compound  symmetry  system  theory  result  measured
CoFe$_5$  Cmmm  pH: 7  a Pourbaix diagram (r2SCAN, with tabulated energies of ions and oxides)  Pourbaix decomposition energy at pH 7 and 1.23 V 3.58 eV atom⁻¹; proportion of atoms other than O and H forming aqueous or gaseous species at 1.23 V and pH 7 0.00 %; PBR based on oxygen-containing solid products (pH 7, 1.23 V) 2.2  -
YAG (Al$_5$Y$_3$O$_{12}$)  -  gallium interstitial defect ($\mathrm{Ga_{i}}$)  the study of a defect in DD-RSH-CAM (with r2SCAN's lattice and size correction)  distance of the deepest charge transition level from the closer band edge, calculated with DD-RSH-CAM 2.55 eV  -
InS  I4/mmm  -  DFT (r2SCAN)  atomic volume 22.3 Å3/atom  InS (Pnnm): volume = 23.29 Å³/atom (diffraction)
huebnerite MnWO4  -  start: HSE06  spin-polarised G0W0 from HSE06 (with r2SCAN+U's spin-orbit coupling added)  G0W0(HSE06) quasiparticle gap including SOC 3.94 eV; conduction band edge spin splitting (HSE06+G0W0 with SOC) 0.00 eV; energy of the lowest unoccupied d state above the CBM (G0W0 on HSE06, with SOC) 0.00 eV  -
IrInO$_4$  P2/c  (11$\bar{1}$) surface plane  DFT (r2SCAN)  E$_{vac}$ − E$_F$ 5.75 eV  -
Rb$_2$SbBr$_5$  I4mm  -  r2SCAN+rVV10  shear modulus of elasticity 7 GPa; E 19 GPa  -
Ba3PdZn2  C2/m  -  DFT (r2SCAN)  K$_0$ 17 GPa  -
Zr$_7$GeV$_{16}$O$_{56}$  R$\bar{3}$  -  DFT (r2SCAN)  shear modulus of elasticity 32 GPa; E 66 GPa  -